Simulation summary

According to rVV10, trigonal vanadium telluride VTe2 (space group P-3m1) has an atomic volume of 26.6 Å3/atom. Experimentally, VTe2 (C2/m) has a volume of 24.47 Å³/atom (diffraction).
According to PET-MAD-S 1.6 (machine-learned potential), trigonal Cu3Ga2 intermetallic (space group P-3m1) has an atomic volume of 14.0 Å3/atom.
At the PET-OMat-S (machine-learned potential) level, trigonal MnFe2Co4Pt2 intermetallic (space group P3m1) shows an atomic volume of 12.6 Å3/atom.
At the PBEsol level, tetragonal tin niobium lead oxide Sn2NbPbO6 (space group P4mm) shows an atomic volume of 14.5 Å3/atom.
At the PBEsol level, orthorhombic BaSr3Cd4Bi4S2 (space group Amm2) (at 6 GPa) shows an atomic volume of 27.7 Å3/atom.
According to MACE-MPA-0+D3(BJ) (machine-learned potential), monoclinic Zn2Sn2GeO8 (space group C2/m) has an atomic volume of 12.4 Å3/atom.
According to HSE06, cubic Hf3Pt intermetallic (space group Pm-3n) has an atomic volume of 19.3 Å3/atom.
At the PBEsol level, monoclinic Bi4GeSe3 (space group P2/c) shows an atomic volume of 27.0 Å3/atom.
According to PET-MAD-S 1.6 (machine-learned potential), rhombohedral WPd2Au intermetallic (space group R-3m) has an atomic volume of 15.8 Å3/atom.
At the PET-OMAD-S (machine-learned potential) level, Ti4GeN2 (space group Cmcm) shows an atomic volume of 12.0 Å3/atom.
According to PBEsol, Pd3Co2 (space group Cmmm) has an atomic volume of 13.2 Å3/atom.
According to PBEsol, tetragonal magnesium copper scandium sulfide Mg2CuScS4 (space group I-42m) has an atomic volume of 21.5 Å3/atom.
According to PBEsol, trigonal ZrSiC2 (space group P3m1) (+2% biaxial strain in the (0001) plane) has an atomic volume of 13.5 Å3/atom.
According to PBEsol, CoCuIn (space group I4mm) has an atomic volume of 13.7 Å3/atom.
At the r2SCAN level, tetragonal SrAg4 intermetallic (space group I4/mmm) (-1.6% biaxial strain in the (100) plane) shows an atomic volume of 23.2 Å3/atom.
According to r2SCAN, tetragonal calcium titanium oxide CaTiO3 (space group I4/m) has an atomic volume of 14.1 Å3/atom. As measured, CaTiO3 (Pnma) has a volume of 11.17 Å³/atom (diffraction).
At the r2SCAN level, orthorhombic Cs4Au2AsP (space group Amm2) (-0.8% uniaxial strain along [100]) shows an atomic volume of 36.1 Å3/atom.
According to PBEsol, monoclinic Hg2Ge2PAs3 (space group C2) (-1% biaxial strain in the (001) plane) has an atomic volume of 24.1 Å3/atom.
According to GFN1-xTB (tight binding), hexagonal lead telluride PbTe (space group P63/mmc) has an atomic volume of 30.1 Å3/atom. As measured, PbTe (Fm-3m) has a volume of 33.90 Å³/atom (diffraction).
At the r2SCAN level, tetragonal Ca3Ag2Sn intermetallic (space group P4/mmm) shows an atomic volume of 26.0 Å3/atom.
At the PBE0 level, AgBiTe2 (space group R3m) (remark: doubtful: it relaxed to a cell whose proportions differ from the given one's by over 8%) shows an atomic volume of 37.7 Å3/atom. As measured, AgBiTe2 (P-3m1) has a volume of 29.89 Å³/atom (diffraction).
At the PBEsol level, orthorhombic FeSn2 intermetallic (space group Fddd) (no spin) shows an atomic volume of 17.9 Å3/atom. When FeSn2 (I4/mcm) is measured, the volume is 18.97 Å³/atom (diffraction).
According to LDA, triclinic C7H5N3O6 (space group P-1) has an atomic volume of 9.4 Å3/atom. As measured, it has a volume of 10.99 Å³/atom (293 K, diffraction).
According to MS-PBEl, cubic yttrium zirconium oxide Y3ZrO (space group Pm-3m) has an atomic volume of 22.9 Å3/atom.
At the N12 level, orthorhombic magnesium cadmium oxide MgCd3O4 (space group Cmmm) (P2/m order) shows an atomic volume of 12.1 Å3/atom.
At the HSE06 level, tetragonal Ba2Mo2NO5 (space group P4/mmm) shows an atomic volume of 12.9 Å3/atom.
At the MS2 level, antifluorite Mg2Sn (space group Fm-3m) shows an atomic volume of 25.7 Å3/atom. In the lab, Mg2Sn (Fm-3m) shows a volume of 25.73 Å³/atom (diffraction).
At the HSE06 level, YZrTiNi9 (space group R3m) (+2% biaxial strain in the (0001) plane) shows an atomic volume of 13.3 Å3/atom.
At the PET-OMAD-S+D3(BJ) (machine-learned potential) level, tetragonal SeO2 (space group P42/mbc) shows an atomic volume of 14.0 Å3/atom. Experimentally, it has a volume of 14.75 Å³/atom (286 K, diffraction).
According to PBEsol, rhombohedral MnNi7 intermetallic (space group R-3m) has an atomic volume of 10.6 Å3/atom.
At the r²SCAN+D3(BJ) level, HfMo2O8 (space group P-3m1) shows an atomic volume of 15.8 Å3/atom.
At the MACE-MPA-0 (machine-learned potential) level, β-BeO shows an atomic volume of 7.2 Å3/atom. When BeO (P42/mnm) is measured, the volume is 6.97 Å³/atom (diffraction).